First-principles data

Q: What does PBEsol give for zirconium disulfide in P2_1/c, #14?
A: The lattice constant a is 6.043 Å, the lattice constant b is 6.346 Å, the lattice constant c is 6.299 Å, the density is 4.328 g/cm³, the mean distance to the nearest neighbour is 2.521 Å and the β of the conventional cell is 99.29 °.
Measurements on ZrS2 (hexagonal, P-3m1) find a density of 3.87 g/cm³.

Q: What does PBEsol give for MgCd3Zn4O8 in Cm, #8?
A: The lattice constant a is 11.85 Å, the lattice constant b is 6.705 Å and the lattice constant c is 5.329 Å.

Q: What does PBEsol give for Co4Pd3 in C2/m, #12?
A: The lattice constant a is 11.01 Å, the lattice constant b is 2.627 Å, the lattice constant c is 6.366 Å, the density is 10.60 g/cm³, the mean distance to the nearest neighbour is 2.461 Å and the β of the conventional cell is 109.2 °.

Task: estimate the PBEsol result for an antimony atom occupying a lead lattice site (Sb_Pb) in rock-salt lead telluride (12.5% Sb substitution).
Answer: lattice constant a 6.414 Å, mean distance from the doped site to its 6 nearest neighbours 3.139 Å and change in volume per atom -1.008 %

Task: estimate the PBEsol result for FeCo2NiB2 in Fmm2, #42.
Answer: lattice constant a 4.161 Å, lattice constant b 7.056 Å, lattice constant c 6.957 Å, density 8.261 g/cm³, mean distance to the nearest neighbour 2.103 Å and shortest distance between two atoms 2.080 Å

Task: estimate the PBE result for substitutional oxygen (O_C) in a sheet of carbon (substitution level 1/32).
Answer: lattice constant a 2.467 Å, height between the outermost atoms 0.000 Å, mean distance from the doped site to its 3 nearest neighbours 1.488 Å and change in area per atom 0.000 %

Task: estimate the r²SCAN result for a boron atom occupying a nitrogen lattice site (B_N) (next to 4 Nb and 2 Ta) in ordered Ta0.5Nb0.5N in Imm2, #44 (12.5% B substitution).
Answer: lattice constant a 2.971 Å, lattice constant b 11.51 Å, lattice constant c 5.156 Å, mean distance from the doped site to its 6 nearest neighbours 2.241 Å and change in volume per atom 1.857 %

Task: estimate the PBE result for GaAlNP in R3m.
Answer: lattice constant a 3.477 Å, lattice constant c 17.98 Å, density 3.751 g/cm³, mean distance to the nearest neighbour 2.001 Å and shortest distance between two atoms 1.815 Å

Task: estimate the PBE+D3(BJ) result for a germanium atom occupying an indium lattice site (Ge_In) in indium oxybromide in Pmmn, #59 (substitution level 1/8).
Answer: lattice constant a 3.648 Å, lattice constant b 4.039 Å, lattice constant c 8.742 Å, mean distance from the doped site to its 4 nearest neighbours 2.023 Å and change in volume per atom -0.756 %

Task: estimate the LDA result for MgAl2 in P-3m1, #164.
Answer: lattice constant a 2.941 Å, lattice constant c 7.091 Å, density 2.447 g/cm³, mean distance to the nearest neighbour 2.853 Å and shortest distance between two atoms 2.810 Å

Task: estimate the rVV10 result for ordered Bi2Se1.5Te1.5 in Cm, #8.
Answer: lattice constant a 7.545 Å, lattice constant b 4.355 Å and lattice constant c 20.21 Å

Task: estimate the r²SCAN result for an oxygen atom occupying a phosphorus lattice site (O_P) in ordered AlP0.25As0.75 in R3m, #160 (substitution level 1/4).
Answer: lattice constant a 3.986 Å, lattice constant c 38.42 Å, mean distance from the doped site to its 4 nearest neighbours 2.274 Å and change in volume per atom -1.974 %

Task: estimate the r²SCAN result for NbSi2 in P3112.
Answer: lattice constant a 4.792 Å and lattice constant c 6.578 Å

Task: estimate the r²SCAN result for Mg4Ag3Au in Im-3m, #229.
Answer: lattice constant a 6.584 Å

Task: estimate the PBEsol result for a slab model of the (001) surface of germanium dioxide (~7 Å thick).
Answer: lattice constant a 6.272 Å, lattice constant b 6.272 Å, mean distance to the nearest neighbour 1.833 Å and height between the outermost atoms 6.103 Å

Q: What does PBE give for K2NaCl3 in P-3m1, #164?
A: The lattice constant a is 4.329 Å, the lattice constant c is 10.71 Å, the density is 1.983 g/cm³, the mean distance to the nearest neighbour is 3.040 Å and the shortest distance between two atoms is 2.938 Å.

Task: estimate the r²SCAN result for a niobium atom occupying a hafnium lattice site (Nb_Hf) in Ti2HfCN2 in P3m1, #156 (substitution level 1/4).
Answer: lattice constant a 3.094 Å, lattice constant c 7.529 Å, mean distance from the doped site to its 6 nearest neighbours 2.228 Å and change in volume per atom -0.781 %

Task: estimate the PBE result for rutile-type iridium oxide.
Answer: lattice constant a 4.526 Å, lattice constant c 3.176 Å, density 11.44 g/cm³, mean distance to the nearest neighbour 1.974 Å and shortest distance between two atoms 1.974 Å
In experiments on it, a = 4.505, c = 3.159 Å (diffraction) and the density is 11.66 g/cm³ (tetragonal).

Q: What does PBE give for Si3GeSn2 in Cm?
A: The lattice constant a is 13.85 Å, the lattice constant b is 4.125 Å, the lattice constant c is 5.916 Å, the density is 4.279 g/cm³, the mean distance to the nearest neighbour is 2.474 Å and the β of the conventional cell is 115.1 °.

Task: estimate the PBEsol result for Cs2LiSbCl6 in P4/mmm.
Answer: lattice constant a 7.366 Å and lattice constant c 5.259 Å

Q: What does r²SCAN give for Zr3Ta2C5 in R-3m, #166?
A: The lattice constant a is 3.250 Å and the lattice constant c is 39.99 Å.

Q: What does PBEsol give for Ti2NbN3 in I4/mmm, #139?
A: The lattice constant a is 3.024 Å and the lattice constant c is 12.78 Å.

Q: What does PBEsol give for Ti2C in Fd-3m?
A: The lattice constant a is 8.548 Å.
In experiments on Ti2C (Fd-3m), a = 8.6 Å (ordered carbon vacancies, 33 at.% C).

Q: What does PBE give for Hg replacing Sc in Cu$_2$ScGaO$_4$ in P$\bar{3}$m1 (substituted fraction x = 1/4)?
A: The lattice constant a is 3.161 Å, the lattice constant c is 11.64 Å, the mean distance from the doped site to its 6 nearest neighbours is 2.313 Å and the change in volume per atom is 2.412 %.